DFT results

GGA-PBEsol gives HfAlAgSe4 (I-4) an average electron effective mass of 0.66 mₑ.
MACE-MPA-0+D3(BJ) (machine-learned potential) predicts that ordered Ga0.5Al0.5P0.75Sb0.25 (Cm) has an average volume per atom of 22.0 Å³/atom.
TASK predicts that HfBi2CaO6 (R3) (remark: doubtful) has a hole eff. mass (directional harmonic avg.) of 3.186 mₑ.
TM gives Ni2PtTe3Se3 (R3) (using the PtPd2Te3Se3 cell parameters) an electronic density of states near the Fermi level (within about 0.2 eV) of 0.442 states/eV per atom.
PET-OMat-S (machine-learned potential) predicts that V2Si (I4/mmm) has an average volume per atom of 13.1 Å³/atom.
SevenNet-0 (machine-learned potential) gives NiRu7 (Fm-3m) a ΔH_f of 0.10 eV per atom.
r²SCAN predicts that MgZrGa6 (C2/m) (C2/m order) has an average volume per atom of 17.2 Å³/atom.
SevenNet-l3i5 (machine-learned potential) predicts that AgCu7 (R-3m) has a ΔH_f of 0.06 eV per atom.
r²SCAN gives Ge4SnSe2Te3 (R-3m) (remark: doubtful: the gap is so narrow that the bands may be inverted) an average electron effective mass of 0.10 mₑ.
HSE gives Mo2WN (P63/mmc) a calculated energy gap of 0.00 eV.
In experiments on Cs2NaYbCl6 (Fm-3m), the optical gap is 4.12 eV (nanostructure, UV-vis absorption). TASK gives Cs2NaYbCl6 (Fm-3m) (+2.4% biaxial strain in the (001) plane, other dimensions held) (remark: 4f levels left out) a calculated energy gap of 7.31 eV.
rSCAN gives IrCuNi2Al4 (R-3m) an electronic density of states near the Fermi level (within about 0.2 eV) of 0.288 states/eV per atom.
BLYP predicts that RuCo2Ni (Cm) (+0.75% shear strain between [100] and [010]) has a net magnetic moment μ of 0.75 μ_B/atom.
GGA-PBEsol predicts that Pt2W3Ta (Cmmm) has a lowest zone-center optical phonon frequency (negative if imaginary) of 48.62 1/cm.
MS-PBEl predicts that Al6In2N4Sb3As (Cm) (remark: doubtful: it includes the strain energy of another functional's geometry) has a ΔH_f of -0.30 eV per atom.
r²SCAN predicts that Nb2Mo2CN3 (P3m1) (at 1.5 GPa) has a volume change of -0.459 %.